Simulation summary

orthorhombic CsFe2SbP (Cmcm)
functional: PBEsol+SOC
calculated electronic band gap: 0.00 eV

rhombohedral MgIn2GeO6 (R3), neutral In-on-Mg antisite defect, 40-site supercell, all Δμ = 0 relative to the elemental phases
functional: SCAN
remark: doubtful: it includes the strain energy of another functional's geometry
formation energy E_f: 4.51 eV

monoclinic CsO3 (P2_1/c), (001) surface, 7.7 Å thick
functional: SOGGA
remark: doubtful: it includes the strain energy of another functional's geometry
surface energy per unit area: 0.08 J/m2

cubic KF (Pm-3m), (110) surface, 11.2 Å thick
functional: PET-MAD-S 1.6 (machine-learned potential)
surface energy per unit area: 0.39 J/m2

tetragonal RaCd2P2 (I4/mmm), (101) surface, 12.2 Å thick
functional: mTASK
electron affinity χ: 2.30 eV

triclinic LiCl2 (P-1), neutral Cl-on-Li antisite defect, periodic cell with 24 atoms
functional: GW (G0W0 from HSE06)
calculated largest energy gap near the Fermi level: 4.981 eV
calculated energy gap between occupied and unoccupied states: 4.981 eV

P, substitutional Te in a sheet, substituted fraction x = 1/48
functional: MACE-MPA-0 (machine-learned potential)
remark: doubtful: it relaxed to a cell whose proportions differ from the given one's by over 8%
substitution energy E_sub: 0.80 eV

Au2AgZn (P4/mmm)
functional: DFT (PBEsol)
V/N: 16.0 A^3/atom

LaPtSn2 (P21/m)
functional: DFT (r2SCAN)
D(E) averaged from about 0.4 eV below to about 0.4 eV above EF: 0.356 states/eV per atom

tetragonal ordered Hf0.25Zr0.75N (P4/mmm), O incorporated on the N sublattice (next to 6 Zr), substituted fraction x = 1/16
functional: GAM
D(E) averaged from about 0.4 eV below to about 0.4 eV above EF: 0.355 states/eV per atom

Heusler TiFe2Si, (110) surface, 4.0 Å thick
functional: DFT (r2SCAN)
remark: doubtful
calculated electronic band gap: 0.00 eV
experiment: TiFe2Si (full Heusler L2_1, Fm-3m): band gap 0.4 eV (film, 300 K, optical absorption)

Sc2MoO6 (P42/mnm), (001) surface, 4.6 Å film
functional: hybrid DFT (HSE06)
calculated electronic band gap: 3.29 eV

HT-TiPtGe (Pnma), (010) surface, 3.9 Å thick
functional: MS-PBEl
remark: doubtful: it includes the strain energy of another functional's geometry
surface energy per unit area: 1.78 J/m2

cubic TiMnFePt (F-43m), (110) surface, 8.5 Å thick
functional: optPBE-vdW
remark: doubtful
magnetic moment per atom: 1.11 μ_B/atom

Ag2HgSiS4 (Pmn21)
functional: HSE12s
median optical transition energy E_med: 6.708 eV

orthorhombic CdPtRh2O6 (Cmmm), S incorporated on the O sublattice (2-fold site), substituted fraction x = 1/24
functional: hybrid DFT (HSE06)
D(E) averaged from about 0.4 eV below to about 0.4 eV above EF: 0.299 states/eV per atom

hexagonal Lu5Rh3 (P6_3/mcm), neutral Lu vacancy defect (8-fold site), periodic cell with 32 atoms
functional: DFT (r2SCAN)
mean radial displacement of the defect's first coordination shell (positive outward): 0.037 angstrom
maximum host-atom displacement Δr_max: 0.259 angstrom

hexagonal LaV6Sn6 (P6/mmm), (10-11) surface, 4.2 Å thick
functional: SevenNet-l3i5 (machine-learned potential)
surface energy per unit area: 1.12 J/m2

α-BiI (C2/m), Sn substituting for Bi (site 2 of 4), 12.5% Sn
functional: r2SCAN+D3(BJ)
lattice parameter along the a axis: 14.53 angstrom
b: 4.398 angstrom
length of lattice vector c: 20.35 angstrom
⟨dNN⟩ (dopant site, 3-fold coordination): 2.946 angstrom
volume change per atom: -0.159 %

trigonal KLi2LuSb2 (P-3m1)
functional: PET-OMAD-S (machine-learned potential)
remark: without LO-TO splitting
maximum zone-center phonon frequency (no LO-TO splitting): 388 1/cm

trigonal NbS (P-3m1), Pd incorporated on the Nb sublattice, substituted fraction x = 1/18
functional: rev-vdW-DF2
D(E) averaged from about 0.4 eV below to about 0.4 eV above EF: 0.573 states/eV per atom

tetragonal Ru4AuAl5 (P4/mmm), (101) surface, 8.9 Å thick
functional: MS-B86bl
work function Φ: 3.73 eV

tetragonal CoPt (P4/nmm)
functional: DFT (PBEsol)
remark: without LO-TO splitting
maximum zone-center phonon frequency (no LO-TO splitting): 265 1/cm

orthorhombic TaW3Mo4 (Immm)
functional: DFT (PBEsol)
θD from the mean sound velocity: 398.0 K